compound  space group  method  result  measured
ZnSiO3  Cm  DFT-HSE06  calculated E_gap 5.2 eV  -
monoclinic BiNbO₄  Cc  DFT-r2SCAN  V/N 20 A^3/atom  BiNbO4 (P-1): volume = 13.55 Å³/atom (diffraction)
orthorhombic LaMoGa  Pmmn  DFT-r2SCAN  heat of formation -0.4 eV per atom  -
orthorhombic HfCrP  Pnma  DFT-r2SCAN  compression modulus 158 GPa  -
monoclinic FeCoGe₂  P2₁  DFT-r2SCAN  magnetization M 0.0 Bohr magnetons per atom  -
CuGa2RhS5  Cm  r²SCAN+rVV10  V/N 19 A^3/atom  -
InZr2SiN5  P21/c  DFT-r2SCAN  heat of formation -1.2 eV per atom  -
La2AcMnPO3Se  P4/nmm  DFT-HSE06  calculated E_gap 1.9 eV  -